1. ZnCdSi₂O₆ (R3): PBEsol mean atomic volume 9.8 Å³/atom
2. AgLi₂H₃ (C2/m): SevenNet-0+D3(BJ) (machine-learned potential) mean atomic volume 8.1 Å³/atom
3. In₂PSb (P3m1): PBEsol mean atomic volume 29.6 Å³/atom
4. 2H-cuprous aluminate (P6₃/mmc): optB88-vdW mean atomic volume 10.2 Å³/atom [lab value: volume = 9.99 Å³/atom (diffraction)]